compound	space group	system	method	result	measured
Hf4SiC2As	P-6m2	on the lattice of Ti4SiC2As	r²SCAN	ρ$_{ab}$ (phonon-limited, 300 K) 17.20 micro-ohm cm; phonon resistivity ρ$_{ph}$ parallel to c at T = 300 K 37.47 micro-ohm cm; electron-phonon interaction constant lambda 0.323; average distance an electron travels between collisions at 300 K 9.866 nm	-
IrNb	P4/mmm, #123	-0.5% [100] uniaxial strain	OFR2	atomic volume 15.6 A^3/atom	unstrained IrNb (P4/mmm): volume = 15.67 Å³/atom (diffraction)
ordered Mg$_{0.2}$Hg$_{0.8}$Se$_{0.4}$Te$_{0.6}$	I$\bar{4}$m2, #119	-	r²SCAN	volumetric mass density 7.039 g/cm3; mean nearest-neighbor separation 2.738 Å; lattice parameter a 4.531 Å; c-axis length 31.43 Å; average distance from the Hg site to its 4 nearest neighbors 2.799 Å	-
As$_3$B$_4$Ga$_2$Sb$_3$	P3m1, #156	-	PBEsol	formation energy 0.16 eV/atom	-
ordered Hg$_{0.8}$Cd$_{0.2}$S$_{0.6}$Se$_{0.4}$	I4mm, #107	-	HSE06	density of electronic states g(E) within roughly 0.2 eV on either side of the Fermi level 0.256 states/eV per atom	-
WC-type CTa	-	-	SCAN	density of electronic states g(E) within roughly 0.2 eV on either side of the Fermi level 0.774 states/eV per atom; avg. Fermi velocity v$_F$ 3.906 10⁵ m/s	-
Ge$_2$Ni$_2$PdW	P4mm, #99	-	SevenNet-0 (machine-learned potential)	single-crystal elastic constant C11 169.8 GPa; single-crystal elastic constant C12 176.1 GPa; single-crystal elastic constant C13 143.8 GPa; single-crystal elastic constant C33 253.7 GPa; single-crystal elastic constant C44 -70.76 GPa	-
Ba2SH2	I4/mmm	-	N12	compression modulus 39 GPa	-